With r²SCAN+rVV10, we obtain for CoI3 (No. 12) a modulus of rigidity (Hill average) of 13.10 GPa, a Young's modulus E in the Hill approximation of 32.57 GPa and a Poisson's ratio (Voigt–Reuss–Hill average) of 0.243.
With MACE-MPA-0 (machine-learned potential), we obtain for TiTaFeRh (No. 216) a minimum optical phonon frequency ω_min at the Γ point (imaginary modes negative) of 127.5 cm-1.
With r²SCAN+rVV10, we obtain for C15 HfFe2 (Fd-3m) a DOS within ~0.2 eV of EF of 0.474 states/eV per atom, an electron spin polarization in an energy window around EF of -2.68 % and a largest single-site spin moment (m_max) of 2.410 Bohr magnetons.
With r²SCAN+D3(BJ), we obtain for tungsten pentafluoride (No. 12) a DOS within ~0.4 eV of EF of 0.738 states/eV per atom.
With mBEEF, we obtain for Nb2TaAl (No. 123) a DOS within ~0.2 eV of EF of 0.655 states/eV per atom and a Fermi velocity averaged over the Fermi surface of 3.489 10⁵ m/s.
Calculations on HfPd2In (P4/mmm) with r²SCAN yield a minimum optical phonon frequency ω_min at the Γ point (imaginary modes negative) of 84.50 cm-1.
Measurements on UAsTe (P4/nmm) find a volume of 25.36 Å³/atom (diffraction). With AM05, we obtain for UAsTe (No. 129) a mean atomic volume of 24 Å³/atom.
With r²SCAN, we obtain for CsRbCu6Se4 (No. 8) a me* of 0.20 m0.
Calculations on C2H4P4 (No. 9) (under 1.5 GPa pressure) with r²SCAN+D3(BJ) yield a hole effective mass (harmonic mean over directions) of 0.940 m0.
With r²SCAN+rVV10, we obtain for MnPtP (No. 129) a DOS within ~0.2 eV of EF of 0.308 states/eV per atom, an electron spin polarization in an energy window around EF of 58.16 % and a largest single-site spin moment (m_max) of 4.015 Bohr magnetons.
Calculations on a sheet of Pb2SeTe with rev-vdW-DF2 yield a conduction band minimum below the vacuum level of 3.7 eV.
Calculations on Ni3Te2 (No. 63) with PBEsol+DMFT yield a largest paramagnetic-state d-shell local moment at long times of 0.106 Bohr magnetons, a largest instantaneous d-electron local moment of 0.975 Bohr magnetons and a quasiparticle mass enhancement factor m*/mb of 1.463.
With r²SCAN, we obtain for Cu4InGaAl2S8 (No. 38) ([100] axis strained uniaxially by +2%) an a-axis lattice constant of 7.689 Å, a unit cell dimension b of 7.532 Å, a c-axis length of 10.60 Å, a D_calc of 4.053 g cm⁻³, an avg. NN distance rNN of 2.294 Å and a shortest In–X distance (X in the first shell) of 2.470 Å.
Calculations on MgGa2SiAs4 (No. 5) with r²SCAN yield a computed band-gap energy of 0.9 eV.
With PET-OMat-S (machine-learned potential), we obtain for Cr5NiS8 (P2/m) a mean atomic volume of 16 Å³/atom.
With GGA-PBEsol, we obtain for SrMoW5S8 (No. 1) (under 10 GPa pressure) a DOS within ~0.4 eV of EF of 0.422 states/eV per atom.